trirutile Ta₂VO₆ by PBE+U => cell length a 4.839 Å, lattice constant c 9.242 Å [observed: a = 4.667, c = 9.129 Å (diffraction)]
bcc Ta by PBEsol => average DOS within approximately ±0.2 eV of the Fermi level 1.310 states/eV per atom, average vF 6.094 10⁵ m/s
rock-salt SiC [Fm-3m] by PBEsol => average DOS within approximately ±0.2 eV of the Fermi level 0.144 states/eV per atom, energy relative to zinc blende 659.7 meV atom⁻¹
TaTi2CoSi4 [Pmmm] by PBE => heat of formation -0.35 eV atom⁻¹
TaTiN₂ [P-6] by PET-OMAD-S (machine-learned potential) (remark: without LO-TO splitting) => highest optical phonon frequency at Γ 713 1/cm
Pt2LiZn [P4/mmm] by PBE => ρ_calc 13.99 g/cm^3, mean nearest-neighbour distance 2.600 Å, cell length a 3.035 Å, lattice constant c 5.960 Å, average nearest-neighbor distance at the 12-coordinate Li site 2.728 Å
TaW [Cmmm], uniaxial strain ε = -1.5% along [010] by EAM (force field) => lowest optical-branch frequency at the BZ center (negative for an imaginary mode) 102.6 1/cm
ordered GaP₀.₂₅As₀.₅Sb₀.₂₅ [Pmm2] by MACE-MPA-0 (machine-learned potential) => cell volume per atom 24.3 Å^3/atom